DFT results

At the HSE12s level, a neutral Sn interstitial in Ti6GaSn2 [P31m] (27-atom cell) shows an electronic DOS in a window of about ±0.4 eV centered on the Fermi energy of 0.619 states/eV per atom.

At the r²SCAN level, the (110) surface of Nb5Mo4Fe [P4/mmm] (9.0 Å film) (remark: doubtful) shows an electronic DOS in a window of about ±0.2 eV centered on the Fermi energy of 0.767 states/eV per atom.

At the HSE level, the neutral Ca(i) defect in CaY2Se4 [P2/m] (supercell size: 28 atoms) (remark: doubtful) shows a cell spin magnetic moment of 0.498 Bohr magnetons and a maximum site-projected spin moment of 0.037 Bohr magnetons.

At the PET-OMat-S (machine-learned potential) level, PdNi2InSb [P3m1] (remark: without LO-TO splitting) shows a highest optical phonon frequency at Γ of 259 cm⁻¹.

At the HISS level, ZrTiTa2Si8 [Pmm2] shows an electronic DOS in a window of about ±0.4 eV centered on the Fermi energy of 0.306 states/eV per atom.

At the r²SCAN level, the In(Mg) defect (13-fold site) in Mg6YAg4 [P-6m2] (1 out of 18) shows a lattice parameter a of 8.596 angstrom, a unit-cell edge length c of 3.662 angstrom, an average distance from the dopant site to its 13 nearest neighbors of 3.191 angstrom and a lattice volume change on a per-atom basis of 0.200 %.

At the HSE06+D3 level, a sheet of Mo2SSe2Te [Cm] (3 layers) (remark: doubtful) shows a conduction band minimum below the vacuum level of 3.41 eV.

According to HSE, the Zn(Ga) defect (site 2 of 2) in AgGa2Se4 [I-4] (1 out of 10) (remark: doubtful: it relaxed to a cell whose proportions differ from the given one's by over 8%) has an energy of substitution of 1.18 eV.

According to LDA (VWN), the DyHg (110) surface [Pm-3m] (5.2 Å thick film) (remark: doubtful: it includes the strain energy of another functional's geometry) has an E_surf of 1.08 J/m².

According to HSE, VIr8Ni2 [C2/m] (remark: doubtful: it includes the strain energy of another functional's geometry) has a heat of formation of -0.13 eV/atom.

At the r²SCAN level, the Ti5Ru3 (110) surface [P4/mmm] (4.3 Å thick film) shows a work function φ of 4.24 eV.

At the r2SCAN+D3(BJ) level, the BaSn2O3 (110) surface [C2/c] (15.0 Å thick film) shows a calculated energy gap of 1.26 eV.

At the rVV10 level, Pt3S3TeSe2 [Cm] shows a longitudinal acoustic velocity (polycrystalline average) of 3.276 km/s, a transverse elastic wave velocity in the polycrystal of 1.893 km/s and a Debye temperature (elastic) of 224.2 K.

At the GGA-PBEsol level, the Mo4InGeC2 (11-20) surface [P-6m2] (6.2 Å thick film) shows an E_surf of 2.38 J/m².

According to HSE, Cr4AgZnTe5Se3 [Cm] (remark: doubtful: it includes the strain energy of another functional's geometry) has a heat of formation of -0.58 eV/atom.

According to GGA-PBEsol, Si4C3Sn [R3m] has a heat of formation of 0.33 eV/atom.

At the r²SCAN level, a neutral As vacancy (site 4 of 4) in InGa5P2As4 [Cm] (36-atom cell) shows a mean outward NN displacement Δr around the defect of -0.119 angstrom and a maximum host-atom displacement of 0.487 angstrom.

At the MS1 level, BaIrGa2 [P6_3/mmc] shows an electronic DOS in a window of about ±0.4 eV centered on the Fermi energy of 0.650 states/eV per atom.

According to GGA-PBEsol, USbSe [P4/nmm] has a volume per atom of 23.6 Å3/atom. In experiments on it, the volume is 25.20 Å³/atom (diffraction).

According to OFR2, RhCoNiAl3 [P3m1] has an electronic DOS in a window of about ±0.2 eV centered on the Fermi energy of 0.382 states/eV per atom, a degree of spin polarisation around E_F of 19.29 % and a maximum site-projected spin moment of 0.814 Bohr magnetons.

According to HSE, MgPt8 [I4/mmm] has a calculated energy gap of 0.00 eV.

At the optB88-vdW level, Sn substituting for In in Ti2Ir2Co2ZnIn [P-4m2] (1 in 4) shows an electronic DOS in a window of about ±0.4 eV centered on the Fermi energy of 0.511 states/eV per atom, a degree of spin polarisation around E_F of 34.39 %, a cell spin magnetic moment of 5.115 Bohr magnetons and a maximum site-projected spin moment of 0.681 Bohr magnetons.

According to HSE, the Ge(As) defect (site 3 of 3) in In8P4As3Sb [P3m1] (1 out of 9) has an energy of substitution of 1.44 eV.

At the HSE level, the WAlO4 (110) surface [C2/m] (14.5 Å thick film) shows a conduction band minimum below the vacuum level of 4.12 eV.